First-principles data

Cs2CoO3 in Cmcm was studied in r2SCAN+U+rVV10, where its calculated band gap equals 1.78 eV. Within an optimally tuned hybrid with spin-orbit coupling, chalcopyrite zinc germanium nitride is found to have a calculated band gap of 3.22 eV. Measurements on ZnGeN2 (Pna21) find a band gap of 3.2 eV. Within HSE06 hybrid DFT, orthorhombic magnesium azide in Ama2 is found to have a calculated band gap of 5.77 eV. Within HSE06 hybrid DFT, NaBeSb in P63/mmc is found to have a calculated band gap of 1.45 eV. Within r2SCAN meta-GGA, hexagonal Ca1 Co3 Ni2 in P6/mmm is found to have a calculated band gap of 0.00 eV. Sc3BePb in Pm-3m was studied in r2SCAN meta-GGA, where its calculated band gap equals 0.00 eV. cubic lithium chloride in Pa-3 was studied in r2SCAN0, where its calculated band gap equals 8.02 eV. As measured, LiCl (Fm-3m) has a band gap of 9.4 eV. monoclinic Br1 I2 Pd1 in Cc was studied in HSE06 hybrid DFT, where its calculated band gap equals 0.80 eV.